tetragonal VNi5As (P4/mmm) / r2SCAN meta-GGA / density of states within about 0.2 eV of the Fermi level: 0.777 states/eV per atom / spin polarisation near the Fermi level: 47.67 % / largest spin moment on one atom: 1.027 μB / orbital moment of the most magnetic element: 0.000 μB
tetragonal Cd3Zn2S3Te2 (I-4m2) / DFT (PBEsol) (remark: without LO-TO splitting) / highest zone-center phonon: 280 cm⁻¹
orthorhombic palladium disulfide (Pnnm) / SevenNet-l3i5 (machine-learned potential) / volume: 18 Å³ per atom; vs expt.: PdS2 (Pbca): volume = 18.99 Å³/atom (diffraction)
monoclinic SrPt2Zn3 (C2/m) / DFT (PBEsol) / formation energy: -0.5 eV per atom